Computed values

Calculations on LaNiAs₂ (space group P4/nmm) with optB88-vdW yield a density of states within about 0.2 eV of the Fermi energy of 0.703 states/eV per atom. Experiment gives Sn (Fd-3m) a C11 of 69 GPa (cubic, single crystal), a C12 of 29 GPa (diamond) and a C44 of 36.2 GPa (inelastic neutron scattering). Experiment gives Sn (I41/amd) a shear modulus of 19 GPa (single crystal). Experiment gives Sn (tetragonal, I41/amd) a Young's modulus of 49.9 GPa. Calculations on alpha-Sn with DFT-PBEsol yield a density of states within about 0.2 eV of the Fermi energy of 0.071 states/eV per atom, a Hill shear modulus of 21.58 GPa, a VRH-averaged elastic modulus E of 55.20 GPa, an elastic constant C11 of 61.86 GPa, an elastic constant C12 of 31.45 GPa and an elastic constant C44 of 27.29 GPa. With AM05, we obtain for Ti₃Zr₃VBi₂ (space group P6̄2m) a density of states within about 0.2 eV of the Fermi energy of 0.969 states/eV per atom. With DFT-r2SCAN, we obtain for Au₅NiAs (space group P4/mmm) a density of states within about 0.2 eV of the Fermi energy of 0.547 states/eV per atom, an elastic constant C11 of 148.5 GPa, an elastic constant C12 of 113.4 GPa, an elastic constant C13 of 118.4 GPa and an elastic constant C33 of 145.2 GPa. Calculations on Zr₆ZnBi₂ (space group P6̄2m) with WC yield a density of states within about 0.2 eV of the Fermi energy of 0.578 states/eV per atom. With DFT-PBEsol, we obtain for ZrTi₂PtSi₄ (space group Pm) (+1.6% biaxial strain in the (001) plane, other dimensions held) a density of states within about 0.2 eV of the Fermi energy of 0.590 states/eV per atom, an E_strain of 8.068 meV per atom and an average in-plane stress (tensile positive) of 5.246 GPa. Calculations on AuSi₄ (space group Ccce) with MS-PBEl (remark: doubtful: the k-mesh, or the interpolation on it, may be too coarse) yield a density of states within about 0.2 eV of the Fermi energy of 0.376 states/eV per atom. Calculations on PtMoSe3Te (space group Pm) with r2SCAN+rVV10 yield a density of states within about 0.2 eV of the Fermi energy of 0.505 states/eV per atom. Calculations on MgHfZn (space group P4/nmm) with DFT-r2SCAN yield a density of states within about 0.2 eV of the Fermi energy of 0.467 states/eV per atom. Calculations on Sc3As2S (space group P-3m1) with MS1 yield a density of states within about 0.2 eV of the Fermi energy of 0.289 states/eV per atom. With DFT-PBEsol, we obtain for YbPdAs (space group P6̄2m) (at 2 GPa) (remark: doubtful: the pseudopotential, basis or grid may have caused an error) a density of states within about 0.2 eV of the Fermi energy of 0.480 states/eV per atom. With AM05, we obtain for MnNiSb₂ (space group P3̄m1) (remark: not the ground state) a density of states within about 0.2 eV of the Fermi energy of 0.798 states/eV per atom, a Fermi-surface average of vF of 4.278 10⁵ m/s, a spin polarization around the Fermi energy of -39.73 % and a maximum site-projected spin moment of 3.449 μB. Calculations on Sc₂Fe₂CoAl (space group C2/m) (-1% biaxial strain in the (100) plane) with DFT-PBEsol yield a density of states within about 0.2 eV of the Fermi energy of 0.770 states/eV per atom, a spin polarization around the Fermi energy of -9.26 %, a maximum site-projected spin moment of 1.602 μB, an E_strain of 1.759 meV per atom and an average in-plane stress (tensile positive) of -1.980 GPa. With DFT-PBEsol, we obtain for Mn₄Ni₅ (space group I4/mmm) (+3% biaxial strain in the (001) plane, other dimensions held) (remark: not the ground state) a density of states within about 0.2 eV of the Fermi energy of 0.987 states/eV per atom, a spin polarization around the Fermi energy of 59.58 %, a maximum site-projected spin moment of 2.983 μB, an E_strain of 24.79 meV per atom and an average in-plane stress (tensile positive) of 10.88 GPa. Calculations on Ru2RhAl4 (space group R-3m) with LAK yield a density of states within about 0.2 eV of the Fermi energy of 0.388 states/eV per atom. With MS-PBEl, we obtain for Ta₂Re (space group I4/mmm) a density of states within about 0.2 eV of the Fermi energy of 0.350 states/eV per atom and a Fermi-surface average of vF of 7.765 10⁵ m/s. With LAK, we obtain for CsCl-type HfRu (+3% uniaxial strain along [111]) a density of states within about 0.2 eV of the Fermi energy of 0.155 states/eV per atom, a Fermi-surface average of vF of 7.259 10⁵ m/s, an E_strain of 10.44 meV per atom and an applied uniaxial stress (σ > 0 for tension) of 6.355 GPa. With TPSS, we obtain for CuMo₇ (space group P4/mmm) a density of states within about 0.2 eV of the Fermi energy of 0.868 states/eV per atom. Calculations on NbCoNO (space group P4/nmm) with DFT-r2SCAN yield a density of states within about 0.2 eV of the Fermi energy of 0.371 states/eV per atom. With DFT-r2SCAN, we obtain for Pt2In (space group P63/mmc) (+2% biaxial strain in the (0001) plane, other dimensions held) a density of states within about 0.2 eV of the Fermi energy of 0.319 states/eV per atom, an E_strain of 19.14 meV per atom and an average in-plane stress (tensile positive) of 8.510 GPa. With PBEsol+SOC, we obtain for CuMo₈ (space group I4/mmm) a density of states within about 0.2 eV of the Fermi energy of 0.798 states/eV per atom. Calculations on Co4Rh (space group I4/m) (at 16 GPa) with DFT-PBEsol yield a density of states within about 0.2 eV of the Fermi energy of 1.565 states/eV per atom, a spin polarization around the Fermi energy of -15.07 %, a maximum site-projected spin moment of 1.516 μB, a magnetocrystalline anisotropy energy (positive for an easy axis) of 0.038 meV per atom, a magneto-crystalline anisotropy energy (MAE) per volume (positive values favour an easy axis) of 0.584 MJ/m³ and an orbital part of the moment on the most strongly magnetic element of 0.065 μB. Calculations on Ba₂OsP₂ (space group I4/mmm) (at 1 GPa) with TM yield a density of states within about 0.2 eV of the Fermi energy of 0.429 states/eV per atom, a spin polarization around the Fermi energy of -44.88 % and a maximum site-projected spin moment of 0.294 μB. With OFR2, we obtain for RuCu3Al5 (space group I-4m2) a density of states within about 0.2 eV of the Fermi energy of 0.466 states/eV per atom.